CdWS4 in I41/a, No. 88 was studied in vdW-DF2 (remark: doubtful: it relaxed to a cell whose proportions differ from the given one's by over 8%), where its average volume per atom equals 29 Å³ per atom.

TaAl in Immm, No. 71 was studied in DFT (PBEsol), where its average volume per atom equals 17 Å³ per atom.

When SiO2 (P3121) is measured, the volume is 12.62 Å³/atom (diffraction). Within r2SCAN+D3(BJ)-ATM, SiO2 in I-42d, No. 122 is found to have an average volume per atom of 15 Å³ per atom.

LaPd2As2 in I4/mmm was studied in DFT (PBEsol), where its average volume per atom equals 19 Å³ per atom.

AgAuAlGaSe4 in I-4, No. 82 was studied in PET-OMAD-S (machine-learned potential), where its average volume per atom equals 24 Å³ per atom.

Mn3Rh in Pm-3m was studied in optB88-vdW, where its average volume per atom equals 12 Å³ per atom.

ordered Si0.5Ge0.5 in Pmma, No. 51 ((010) biaxial strain, ε = +3%) was studied in DFT (PBEsol), where its average volume per atom equals 22 Å³ per atom.

Rh3Cu2In in P4/mmm, No. 123 was studied in r2SCAN meta-GGA, where its average volume per atom equals 14 Å³ per atom.

Within MS2, LaAgZn2 in F-43m is found to have an average volume per atom of 20 Å³ per atom.

Mg4HgS2Se3 in R3m, No. 160 was studied in PET-MAD-S 1.6+D3(BJ) (machine-learned potential), where its average volume per atom equals 25 Å³ per atom.

Ir2RhCu in P4mm, No. 99 was studied in optB88-vdW, where its average volume per atom equals 14 Å³ per atom.

When BeO (P63mc) is measured, the volume is 6.90 Å³/atom (diffraction). Within PET-MAD-S 1.6+D3(BJ) (machine-learned potential), BeO in I4/m is found to have an average volume per atom of 8 Å³ per atom.

TaNbN2 in Cmc21 was studied in MS0, where its average volume per atom equals 11 Å³ per atom.

Within DFT (PBEsol), WCu4Al in Cmmm is found to have an average volume per atom of 13 Å³ per atom.

MgTi2Rh3 in P4/mmm, No. 123 was studied in r2SCAN meta-GGA, where its average volume per atom equals 15 Å³ per atom.

In experiments on Pt3Ag (Pm-3m), the volume is 14.83 Å³/atom (diffraction). Pt3Ag in I4/mmm, No. 139 was studied in HISS, where its average volume per atom equals 15 Å³ per atom.

In experiments on VB2 (P6/mmm), the volume is 7.93 Å³/atom (295 K, diffraction). hexagonal VB2 was studied in HSE06 hybrid DFT, where its average volume per atom equals 8 Å³ per atom.

Within r2SCAN meta-GGA, ordered Sn0.5Ge2.5C in Cmm2, No. 35 (external pressure of 2 GPa) is found to have an average volume per atom of 18 Å³ per atom.

GaAlInB2N5 in Cm, No. 8 ((001) biaxial strain, ε = -1.6%) was studied in r2SCAN meta-GGA, where its average volume per atom equals 9 Å³ per atom.

Within HSE06 hybrid DFT, Ti2PtPdGa2 in P-6m2, No. 187 is found to have an average volume per atom of 15 Å³ per atom.

ordered SnSe1.75S0.25 in Cm, No. 8 was studied in rVV10, where its average volume per atom equals 27 Å³ per atom.

HfTiSi in P4/nmm, No. 129 was studied in PET-OMat-S (machine-learned potential), where its average volume per atom equals 17 Å³ per atom.

Experimentally, SrPbF6 (P42/mmc) has a volume of 15.20 Å³/atom (diffraction). Within DFT (PBEsol), SrPbF6 in P312, No. 149 is found to have an average volume per atom of 18 Å³ per atom.

Within DFT (PBEsol), Rb2NbSeBr3Cl2 in Fmm2, No. 42 is found to have an average volume per atom of 30 Å³ per atom.